DFT results

compound & symmetry & case & method & remark & result & experiment \\
\hline
Ga$_{2}$SbAs & Cm, #8 & Cm order with 54% unlike pairs & PET-OMat-S (machine-learned potential) & - & E$_{f}$ -0.21 eV/atom & - \\
intermetallic Fe$_{3}$Cu$_{4}$ & R3, #146 & +4.5% biaxial strain in the (10-10) plane, other dimensions held & HSE12 & - & theoretical band gap 0.00 eV & - \\
C16H8N2 & P-1 & at 1 GPa & PET-OMat-S+D3(BJ) (machine-learned potential) & - & volume per atom 9.5 Å³ per atom & C16H8N2 (P-1) at ambient pressure: volume = 10.40 Å³/atom (293 K, diffraction) \\
gadolinium ruthenium oxide (Gd$_{3}$RuO$_{7}$) & Cmcm, #63 & -2.25% biaxial strain in the (010) plane & DFT (PBEsol) & - & lattice parameter a 10.33 Å; lattice constant b 7.403 Å; unit cell dimension c 7.211 Å; density ρ 8.246 g/cm³; nearest-neighbor distance averaged over all atoms 2.071 Å; minimum first-shell distance around O 1.925 Å & Gd3RuO7 (Cmcm): a = 10.643, b = 7.345, c = 7.38 Å (diffraction, on the paper's own axes) \\
calcium niobium bismuth oxide (Ca$_{2}$NbBiO$_{6}$) & R3, #146 & - & DFT (r2SCAN) & - & E$_{f}$ -2.76 eV/atom & - \\
Mg2Zn3S5 & I-4m2 & - & MS1 & - & theoretical smallest valence-to-conduction band gap at the same k-point 3.139 eV & - \\
Mo3Al2C & P4132 & +3% biaxial strain in the (110) plane, other dimensions held & DFT (PBEsol) & - & density of electronic states g(E) within roughly 0.4 eV on either side of the Fermi level 0.678 states/eV per atom; E(ε) − E(0) 34.69 meV per atom; ⟨σ$_{∥}$⟩ (tension positive) 13.18 GPa & - \\
FeNi2Ga & Fm-3m & spins parallel & mTASK & - & theoretical band gap 0.00 eV & - \\
intermetallic LaPdSn$_{2}$ & Pnma, #62 & - & DFT (r2SCAN) & - & E$_{f}$ -0.78 eV/atom & - \\
Xe & Im-3m, #229 & at 1.5 GPa & HSE06+D3 & - & lattice parameter a 4.703 Å; density ρ 4.192 g/cm³; nearest-neighbor distance averaged over all atoms 4.073 Å & Xe (fcc, Fm-3m) at ambient pressure: density = 3.78 g/cm³ \\
CdGeTeO$_{6}$ & P-31m, #162 & - & PBEsol+D3(BJ) & doubtful: it includes the strain energy of another functional's geometry & relative energy E$_{rel}$ (reference: P312 ordering) 204.7 meV per atom & - \\
manganese molybdenum phosphide (MnMoP$_{2}$) & P6$_{3}$/mmc, #194 & - & AM05+SOC & - & theoretical band gap 0.00 eV & - \\
intermetallic PdZnIn$_{4}$ & P4/mmm, #123 & - & PET-OMat-S (machine-learned potential) & - & C44 21.33 GPa; VRH Poisson's ratio 0.318; isotropic aggregate V$_{P}$ 3.114 km s⁻¹; transverse acoustic velocity v$_{T}$ in polycrystalline form 1.608 km s⁻¹; Debye characteristic temperature from elastic data 187.0 K & - \\
BaAgPS$_{4}$ & I-4, #82 & - & DFT (PBEsol) & doubtful: it relaxed to a cell whose proportions differ from the given one's by over 8% & lowest Γ-point phonon frequency excluding acoustic modes (imaginary reported as negative) -43.97 cm^-1; E$_{onset}$ (α = 10 μm⁻¹) 3.117 eV; reflectance (589 nm) 21.34 %; index of refraction at 589 nm 2.717; imaginary refractive index (589 nm) 0.017; index of refraction at 193 nm 1.893 & - \\
KGeBiI$_{6}$ & P312, #149 & - & DFT (PBEsol) & - & volume per atom 43.3 Å³ per atom & - \\
Ge$_{2}$Si$_{11}$C & Imm2, #44 & on the lattice of Sn2Si11C & v2-sregTM & - & density of electronic states g(E) within roughly 0.4 eV on either side of the Fermi level 0.052 states/eV per atom & - \\